* Pd8Zn2Sb in C2/m: PET-OMat-S (machine-learned potential) volume per atom 15.6 Å3/atom
* PdNiF6 in R-3, No. 148: r²SCAN+rVV10 volume per atom 11.3 Å3/atom
* GdCu in Pm-3m: PET-OMat-S (machine-learned potential) volume per atom 21.5 Å3/atom [experiment: volume 21.47 Å³/atom (diffraction)]
* RuPdZnGa in F-43m, No. 216: GGA-PBEsol volume per atom 13.5 Å3/atom
* Ga2Al3BSb4As2 in Cm: MACE-MPA-0 (machine-learned potential) volume per atom 25.6 Å3/atom
* CsTlTeSe2 in C2/m, No. 12: GGA-PBEsol volume per atom 34.8 Å3/atom
* 4H-Ag: SCC-DFTB (tight binding) volume per atom 19.3 Å3/atom [experiment: volume 18.04 Å³/atom (diffraction)]
* Sr5CaO6 in C2/m, No. 12: HSE volume per atom 16.7 Å3/atom
* Ti4InBiN2 in P-6m2, No. 187: PET-OMAD-S (machine-learned potential) volume per atom 14.6 Å3/atom
* InGa2P3 in C2/m, No. 12: r²SCAN volume per atom 22.1 Å3/atom
* Pt5In3 in Pbam, No. 55: GGA-PBEsol volume per atom 16.6 Å3/atom
* Ga4AlP3As2 in F222, No. 22: PET-OMAD-S (machine-learned potential) volume per atom 21.2 Å3/atom
* PbGe3Se6 in Pm, No. 6: rev-vdW-DF2 volume per atom 23.8 Å3/atom
* Mg2Pt4Al3Ga in Pmm2, No. 25: PET-MAD-S 1.6 (machine-learned potential) volume per atom 16.7 Å3/atom
* Pt2Al in Pnma, No. 62: EAM (force field) (remark: doubtful: it relaxed to a cell whose proportions differ from the given one's by over 8%) volume per atom 15.0 Å3/atom
* Sb2Bi2Se3Te3 in Cm: rev-vdW-DF2 volume per atom 30.8 Å3/atom
* In3GaAl2P3Sb2As in R3, No. 146: PET-OMat-S (machine-learned potential) volume per atom 27.0 Å3/atom
* BaHfF6 in Cmme, No. 67: GGA-PBEsol (remark: doubtful: two programs disagree under PBEsol) volume per atom 14.8 Å3/atom
* Ni6In2Sn3Sb in Pmm2, No. 25: LDA volume per atom 16.3 Å3/atom
* Y2Pd5Si2 in P4/mmm, No. 123: r²SCAN volume per atom 17.1 Å3/atom
* Bi2Sb6Te9S3 in Pm, No. 6: GGA-PBEsol volume per atom 31.5 Å3/atom
* Ti2WP2 in P4/mbm, No. 127: BLYP volume per atom 15.0 Å3/atom
* Si in P21/m: PET-MAD-S 1.6 (machine-learned potential) volume per atom 20.8 Å3/atom [experiment: Si (Fd-3m): volume 20.02 Å³/atom (diffraction)]
* B20 NiSi: GGA-PBEsol volume per atom 11.2 Å3/atom [experiment: NiSi (Pnma): volume 12.09 Å³/atom (diffraction)]
* RuPd3Si3Ge in Pm: vdW-DF-cx volume per atom 14.8 Å3/atom
* SrIn2I4 in C2/m, No. 12: r²SCAN volume per atom 44.4 Å3/atom
* W3Mo2S6Se4 in Cm: rVV10 volume per atom 19.7 Å3/atom
* Nb4Co3Ni3Al2 in Pm, No. 6: MACE-MPA-0 (machine-learned potential) volume per atom 13.4 Å3/atom
* Ti8Ta in I4/mmm, No. 139: PET-OMat-S (machine-learned potential) volume per atom 17.4 Å3/atom
* LaY4Al2 in R-3m, No. 166: GGA-PBEsol volume per atom 27.1 Å3/atom
* BaYNO in Pca21: SevenNet-0+D3(BJ) (machine-learned potential) volume per atom 21.3 Å3/atom
* Sb2OSSe in C2/m, No. 12: r²SCAN+D3(BJ)-ATM volume per atom 23.0 Å3/atom